Simulation summary

HSE06 run on Ag4SnSe5 (space group I4/m, No. 87), (001) face, 5.5 Å thick finished: calculated band gap = 0.00 eV
BLYP run on Co2PdNi (space group I-4m2, No. 119), (100) face, 3.6 Å thick finished: calculated band gap = 0.00 eV
PBEsol run on BaSiSe3 (space group C2/m, No. 12) finished: calculated band gap = 2.02 eV
BEEF-vdW run on RhCo3Pt, film with its surfaces parallel to the (11-20) planes, ~8 Å thick, outermost Rh replaced by Ir finished: calculated band gap = 0.00 eV
HSE06 run on Au5Ag6Sn (space group Immm) finished: calculated band gap = 0.00 eV
HSE06 run on Mg5STe2Se2 (space group Cm, No. 8) finished: calculated band gap = 2.88 eV
HISS run on Ba2AuN (space group R3m, No. 160), (11-20) face, 6.0 Å thick finished: calculated band gap = 1.23 eV
HSE12s run on Au5Ag4 (space group I4/mmm, No. 139), (100) face, 17.3 Å thick finished: calculated band gap = 0.00 eV
r2SCAN+rVV10 run on Pb2Bi2AsPO10 (space group P1) finished: calculated band gap = 3.51 eV
LDA run on PdIrTe3 (space group Cmc21), (010) surface, 10.4 Å film finished: calculated band gap = 0.00 eV
rev-vdW-DF2 run on RuIr (space group P-6m2, No. 187) finished: calculated band gap = 0.00 eV
HSE06 run on Zr2VN2 (space group C2/m, No. 12), (110) face, 12.3 Å thick finished: calculated band gap = 0.00 eV
HSE06 run on Cs2K2OsO4 (space group C2/m, No. 12), (010) face, 12.8 Å thick finished: calculated band gap = 1.34 eV
PBEsol+DMFT run on MgPdF4 (space group Cmmm), (010) surface, 10.0 Å film finished: calculated band gap = 3.42 eV
HISS run on CuGeO3 (space group P2_1/c, No. 14), (010) face, 10.1 Å thick finished: calculated band gap = 4.19 eV [experiment: bulk CuGeO3 (orthorhombic chain germanate, Pmma): band gap = 3.5 eV (optical absorption)]
HSE06 run on ScAlGe (space group P4/nmm, No. 129), (100) face, 7.7 Å thick finished: calculated band gap = 0.00 eV
HSE12 run on Sc2InN3 (space group Pmmn, No. 59), (010) face, 9.1 Å thick finished: calculated band gap = 2.55 eV
LDA run on FeCo2B, film with its surfaces parallel to the (010) planes, roughly 10 angstroms thick finished: calculated band gap = 0.00 eV
HSE06 run on Mn3Co (space group Fm-3m, No. 225), (110) face, 6.0 Å thick finished: calculated band gap = 0.00 eV
PBEsol run on ordered Rb2S0.5Se0.5 (space group R-3m, No. 166), (11-20) face, 8.3 Å thick finished: calculated band gap = 1.56 eV
DSH run on CaTl2PbBr6 (space group R3, No. 146) finished: calculated band gap = 5.25 eV
HISS run on ScTeI (space group Pmmn, No. 59), nanosheet, 1-layer finished: calculated band gap = 1.92 eV
r2SCAN+D3(BJ)+SOC run on Ta2Te3 (space group P2_1/m, No. 11), nanosheet, 2-layer stack finished: calculated band gap = 0.00 eV
HSE06 run on BaScAs (space group P4/nmm) finished: calculated band gap = 0.00 eV
HSE06 run on FeRhCoGa (space group F-43m, No. 216) finished: calculated band gap = 0.00 eV
r2SCAN run on Ti2PtNi2, film with its surfaces parallel to the (100) planes, thickness: approx. 10 Å, indexing: ordered cell, substitution: Co for outermost Ni finished: calculated band gap = 0.00 eV
PBEsol run on Hf3Ti2In, film with its surfaces parallel to the (010) planes, t_film ≈ 13 Å, surface ∥ parent {110}_tet, Mn replacing the outermost Ti finished: calculated band gap = 0.00 eV
r2SCAN run on YIn6, film with its surfaces parallel to the (100) planes, roughly 10 angstroms thick finished: calculated band gap = 0.00 eV
HISS run on AlP3, film with its surfaces parallel to the (10-11) planes, ~10 Å thick, outermost Al replaced by Ga finished: calculated band gap = 0.69 eV
B3PW91 run on BaCoSe2O8 (space group C2/m) finished: calculated band gap = 4.18 eV
HSE06 run on BaMgO2 (space group Pnma, No. 62) finished: calculated band gap = 4.76 eV
r2SCAN run on Sc3As2S, (10-10) film, about 10 Å thick ({211} on the underlying cubic axes) finished: calculated band gap = 0.00 eV